DFT results

With r2SCAN+U, we obtain for Ba2CoWO6 in Fm-3m a largest atomic moment of 2.65 μB, a magnetisation of 0.00 T and a lead of parallel spins over the best other order of -7 meV per magnetic atom. In the lab, it shows an ordered moment of 2 μB (cubic double perovskite, rock-salt ordered, powder, for Co, 2 K, neutron diffraction) and a saturation moment per atom of 0.21 μB (in a saturating field, 1.6 K, pulsed-field magnetization).
With DFT-r2SCAN, we obtain for a (0 1 0) slab of N2 Sc1 Zr2 in #71 a work function of 3.1 eV.
Calculations on Ni12 P7 Zr2 in #174 with DFT-r2SCAN yield a bulk modulus of 208 GPa.
With r2SCAN, averaged at 300 K, over all directions, we obtain for Be1 O3 Zn2 in #44 a mean hole mass of 1.31 mₑ.
Calculations on Ag5 Al7 Dy1 in #44 with DFT-r2SCAN yield an energy of formation of -0.2 eV/atom.
Calculations on A15 Zr3Au in Pm-3n with DFT-r2SCAN yield a volume of 21 Å³/atom. In experiments on Zr3Au (Pm-3n), the volume is 20.64 Å³/atom (diffraction).
With r2SCAN+U, we obtain for crednerite CuMnO2 a bulk modulus of 127 GPa. When it is measured, the bulk modulus is 116 GPa (monoclinic distorted delafossite, powder, synchrotron XRD in diamond anvil cell).
Calculations on Hg1 Se2 Zn1 in #160 with r2SCAN+rVV10 yield a bulk modulus of 59 GPa.
Calculations on Ag2 Be1 Ge1 Se4 in #82 with DFT-r2SCAN yield a volume of 23 Å³/atom.
Calculations on a (1 0 3) slab of Ba1 Pt1 Sn3 in #107 with DFT-r2SCAN yield a surface energy of 0.7 J/m2.
With RPBE, we obtain for a (1 1 0) slab of Ac1 Li1 N1 in #129 an adsorption energy of C by RPBE of 2.84 eV.
Calculations on a (2 2 1) slab of O1 Y1 Zr3 in #221 with DFT-r2SCAN yield a surface energy of 1.4 J/m2.
With DFT-r2SCAN, we obtain for Al2 Ca1 Ge2 in #164 a shear modulus of 47 GPa and a Young's modulus of 113 GPa.
Calculations on Pb4TeBr6 in Imm2 (no spin) with r2SCAN+rVV10 yield an energy of formation of -0.9 eV/atom.
Calculations on Cr7 O24 P6 in #2 with r2SCAN+U yield a bulk modulus of 142 GPa.
With r2SCANh, we obtain for B2 H3 O14 Sc1 Zn8 in #5 (no spin) a volume of 12 Å³/atom.